DFT results

Pd2GeSi (Pmn21), -0.75% uniaxial strain along [001] by PBEsol → atomic volume 15 Å³/atom
Li₂SiO₃ (lithium metasilicate) (Cmc2₁, orthorhombic) by PET-MAD-S 1.6+D3(BJ) (machine-learned potential) → atomic volume 10 Å³/atom [measured: volume 9.83 Å³/atom (298 K, diffraction)]